Q: What does MACE-MPA-0 (machine-learned potential) give for AlAs<sub>4</sub>In<sub>5</sub>P<sub>2</sub> (R3)?
A: The shear modulus (Hill average) is 25.63 GPa, the Young's modulus (Hill average) is 67.31 GPa, the elastic constant C11 is 96.38 GPa, the elastic constant C12 is 50.95 GPa, the elastic constant C13 is 32.94 GPa and the elastic constant C33 is 113.7 GPa.

Q: What does r2SCAN give for luzonite-type Ga<sub>3</sub>InN<sub>4</sub>?
A: The calculated smallest direct gap is 1.344 eV.
Experiment gives Ga3InN4 (alloy, P63mc) a band gap of 2.55 eV (film, 105 nm, 295 K, optical transmission).

Task: estimate the PBEsol result for Ge<sub>5</sub>Si (I-4m2).
Answer: volume 22.3 Å³/atom

Q: What does HSE06 give for AlCu<sub>2</sub>Ta (P4/mmm)?
A: The density of states within about 0.2 eV of the Fermi level is 0.462 states/eV per atom and the mean Fermi velocity is 4.506 10⁵ m/s.

Task: estimate the HSE06 result for Ba<sub>2</sub>O<sub>6</sub>PbSn (C2/m).
Answer: mean electron mass 0.24 m_e

Task: estimate the MACE-MPA-0 (machine-learned potential) result for Ti3Ni2Au3 (P-62m).
Answer: bulk modulus 140 GPa

Task: estimate the LDA result for Al<sub>2</sub>FeRh<sub>3</sub> (P4/mmm) (+3% uniaxial deformation along [100]).
Answer: net moment 0.67 μB/atom

Q: What does rev-vdW-DF2 give for Ge8SSe3Te4 (R-3m)?
A: The volume is 25.2 Å³/atom.

Task: estimate the PBEsol result for BaCsP (P4/nmm).
Answer: elastic Debye temperature 134.6 K

Q: What does r2SCAN give for Nb2CN (Amm2)?
A: The volume is 11.9 Å³/atom.

Q: What does PET-OMat-S (machine-learned potential) give for CaCrMnP2 (I-4m2) (-1.5% biaxial strain in the (100) plane)?
A: The volume is 15.4 Å³/atom.

Task: estimate the rVV10 result for GeS<sub>2</sub>Sb<sub>2</sub>Te<sub>2</sub> (R3m) (remark: without LO-TO splitting).
Answer: top optical phonon 232 cm-1